Computed values

Cs2Au (Cmcm) by r2SCAN, from the optical spectrum => intraband plasma frequency 1.65 eV
Ba8CaTe3O18 (P21/c, monoclinic) by r²SCAN => formation energy -2.53 eV per atom
LiIn3Bi (P4mm, tetragonal), wavelength: 532, thickness: 10 by r2SCAN+rVV10, from the optical spectrum => intraband plasma frequency 6.91 eV
LiNiSb (R-3m, rhombohedral) by r2SCAN, from the optical spectrum => intraband plasma frequency 4.92 eV
SrSiS3 (Cmce, orthorhombic) by r2SCAN+rVV10 => theoretical electronic band gap 3.48 eV
Ta2WRe (Fm-3m, cubic) by r²SCAN => electron-phonon resistivity at 300 K 4.5 μΩ cm
BaS3 (P-421m) by r2SCAN+rVV10 with independent particles and HSE06's gap => IPA optical dielectric constant 5.71, spread in the absorption edge across light polarizations 0.69 eV, theoretical maximum solar cell efficiency for a film 500 nm thick 9.6 %, optical absorption coefficient α at 589 nm 0.00 per μm
Si2O3I2 (P321, trigonal) by r2SCAN+rVV10 => cell volume per atom 27.1 Å³ per atom
RbCu2TaS4 (Ama2, orthorhombic) by r²SCAN => formation energy -1.03 eV per atom
PtGaSi (F-43m, cubic), wavelength: 633, thickness: 10 by PBEsol => ⟨σ_abs⟩/V over the 700–1350 nm band for a small sphere in H₂O 5.6 μm² per μm³, mean interband contribution to Im ε between 800 and 2500 nm 17.0
InWO3 (Pm-3m), wavelength: 633, thickness: 200 by PBEsol => minimum plasma energy over polarizations 5.16 eV, intermediate-to-maximum principal plasma frequency ratio 1, 633 nm reflectivity 34 %, −ε1/ε2 at 633 nm 0.00, lightness in CIE L*a*b* colour space 59, red–green coordinate a* 7
La2CrO6 (C2/c) by r²SCAN => cell volume per atom 14.2 Å³ per atom; vs experiment: volume = 14.26 Å³/atom (diffraction)